DFT results

Calculations on copper(II) tetracyanoborate in C2/m with r2SCAN+rVV10 yield a volume of 14.7 Å3/atom.
Calculations on vanadium monoxide in Cmc2_1 with r2SCAN+U+rVV10 yield a volume of 10.0 Å3/atom. In the lab, VO (Fm-3m) shows a volume of 8.57 Å³/atom (diffraction).
With DFT (PBE), we obtain for NiIr4Cu4Zn in P4/n (no spin) a volume of 13.2 Å3/atom.
With DFT (PBE), we obtain for LaYAl2O6 in Pmc21 a volume of 10.9 Å3/atom.
Calculations on PdLaSb in P6_3mc with DFT (r2SCAN) yield a volume of 25.5 Å3/atom.
Calculations on BiBO3 in R3m with r2SCAN+rVV10 yield a volume of 11.9 Å3/atom. In experiments on BiBO3 (P21/c), the volume is 13.07 Å³/atom (diffraction).
With r2SCAN+rVV10, we obtain for Cs4MnSeCl4 in P-4m2 a volume of 32.5 Å3/atom.
Calculations on Fe5Li2O8 in C2/m with DFT (r2SCAN) yield a volume of 9.9 Å3/atom.
With DFT (r2SCAN), we obtain for RbCd4Tl in Cmcm a volume of 29.6 Å3/atom.
With DFT (r2SCAN), we obtain for Cd3CaO4 in Cmmm a volume of 13.2 Å3/atom.
With DFT (PBE), we obtain for Ga4Si7Se4 in C2 a volume of 23.0 Å3/atom.
Calculations on PbAl2O4 in Ama2 with DFT (PBE) yield a volume of 14.8 Å3/atom. Measurements on PbAl2O4 (Ama2) find a volume of 14.14 Å³/atom (diffraction).